When Ba2B10O17 [P-1, triclinic] is calculated with PBE (remark: it relaxed far from the starting structure), the ΔE_f is -2.57 eV per atom.
Measurements on As (R-3m) find a bulk modulus of 63.1 GPa (298 K). When gray As [R-3m, rhombohedral] is calculated with MS2, Reuss's bound, as under hydrostatic pressure, the compression modulus is 40 GPa.
We ran PBE+D3 on cubic Cs2AgBiCl6 and found that its compression modulus is 27 GPa.
When Cs2ZnSn3Se8 (P212121) is measured, the volume is 32.44 Å³/atom (293 K, diffraction). We ran rVV10 on Cs2ZnSn3Se8 [P2_12_12_1, orthorhombic] and found that its mean atomic volume is 33.2 Å3/atom.
When hauerite (MnS2) is calculated with PBE0, the calculated minimum direct band gap is 3.24 eV.
We ran PBEsol on Y5Pb3 [P6_3/mcm, hexagonal] and found that its mean atomic volume is 28.4 Å3/atom.
In the lab, PbO2 (P42/mnm) shows a = 4.946, c = 3.379 Å (rutile). We ran r2SCAN on β-PbO2 [P42/mnm] and found that its length of lattice vector a is 4.993 angstrom and its length of lattice vector c is 3.407 angstrom.
As measured, Fe3Si (Fm-3m) has a formation enthalpy of -93.8 kJ/mol (298 K). When Fe3Si [Fm-3m] is calculated with revTPSS, the ΔE_f is -0.39 eV per atom.
When MgTe2O5 [Pbcn, orthorhombic] is calculated with HSE06+D3, the ε_∞ is 4.02.
We ran r2SCAN+rVV10 on CeB6 [Pm-3m, cubic] (remark: in its own antiferromagnetic order) and found that its net magnetic moment μ is 0.00 μ_B/atom.
We ran HSE06 on Cs2Sb [Pnma, orthorhombic] and found that its calculated E_g is 0.70 eV.
When Zn2P2S6 [C2/m, monoclinic] is calculated with HSE06, the mean atomic volume is 23.5 Å3/atom.